cubic Laves phase Cr₂Nb
functional: r2SCAN+D4
length of lattice vector a: 6.901 Å
experiment: a = 6.98 Å (C15)

orthorhombic Pb₄V₂O₂₁Se₆ (Fdd2, #43)
functional: r2SCAN0
length of lattice vector a: 12.293 Å
b-axis lattice constant: 24.990 Å
c lattice constant: 13.045 Å
experiment: a = 12.215, b = 25.029, c = 13.015 Å (296 K, diffraction, on the paper's own axes)

orthorhombic CdCeCsSe₃ (Cmcm, #63)
functional: r2SCAN+D3
length of lattice vector a: 4.397 Å
b-axis lattice constant: 15.774 Å
c lattice constant: 11.433 Å
experiment: a = 4.388, b = 15.758, c = 11.424 Å (153 K, diffraction, on the paper's own axes)

C14 TiCr2 (P63/mmc)
functional: HSE06
Ti spin moment: 1.23 μB
Cr spin moment: 3.37 μB

L12 Al₃Li
functional: MS2
bulk modulus: 71 GPa

xenotime YbPO₄
functional: r2SCAN+D4
remark: the highest polar mode's
ω_TO(Γ): 1063 cm-1

CaZn2 (Imma)
functional: r2SCAN0
formation enthalpy: -0.27 eV per atom
experiment: formation enthalpy = -22.5 kcal/mol, or -0.325 eV/atom (298 K)

AlB2-type CrB₂ (P6/mmm, #191)
functional: PBE
length of lattice vector a: 2.956 Å
c lattice constant: 3.047 Å
experiment: a = 2.97, c = 3.07 Å (diffraction)

monoclinic NiP₂
functional: BLYP
formation enthalpy: -0.32 eV per atom
experiment: formation enthalpy = -129 kJ/mol, or -0.4457 eV/atom (powder, thermochemical tables)

monoclinic Ca₄GdO₁₀B₃ (Cm, #8)
functional: BEEF-vdW
bulk modulus: 93 GPa

orthorhombic CoB (Pnma, #62)
functional: PBE
length of lattice vector a: 5.162 Å
c lattice constant: 3.915 Å
experiment: a = 5.25, b = 3.042, c = 3.956 Å (powder X-ray diffraction, on the paper's own axes)

tetragonal Bi₂O₂Se (I4/mmm, #139)
functional: revPBE+D3
calculated direct band gap: 1.55 eV

NaVSi2O6 (C2/c)
functional: r2SCANh
C33: 297 GPa
C44: 71.5 GPa
C66: 102 GPa

tetragonal spinel Mn₃O₄
functional: r2SCAN, under hydrostatic pressure
bulk modulus: 140 GPa
experiment: bulk modulus = 137 GPa (hausmannite, powder, isothermal, pressure derivative assumed 4, static compression)

orthorhombic SbSeI (Pnma, #62), after r2SCAN+rVV10 structural relaxation
functional: LC-ωPBE
calculated direct band gap: 6.21 eV

rock-salt EuTe (Fm-3m)
functional: HSE06
calculated electronic band gap: 1.54 eV
experiment: optical gap = 2.0 eV (300 K, absorption edge, Eu 4f to 5d)

TeCl4 (C2/c)
functional: rev-vdW-DF2
calculated direct band gap: 2.95 eV

green phase CuHo₂BaO₅
functional: r2SCAN
average volume per atom: 13.5 Å3/atom
experiment: volume = 13.67 Å³/atom (diffraction)

monoclinic Bi₄CsTe₆ (C2/m, #12)
functional: HSE06, corrected for spin-orbit coupling
formation enthalpy: -0.34 eV per atom

tetragonal TiPbO₃
functional: HSE06
calculated direct band gap: 3.98 eV

cubic GaZrPd₂ (Fm-3m, #225)
functional: PBE
average volume per atom: 16.8 Å3/atom

D019 YAl3 (P63/mmc)
functional: MS2
average volume per atom: 19.4 Å3/atom

trigonal Nb₂Co₄O₉ (P-3c1, #165)
functional: revPBE
remark: in its own antiferromagnetic order
magnetization M: 0.00 μB per atom

monoclinic Cu₂GeS₃
functional: vdW-DF2
calculated electronic band gap: 0.08 eV
experiment: band gap = 1.59 eV (exciton photoluminescence)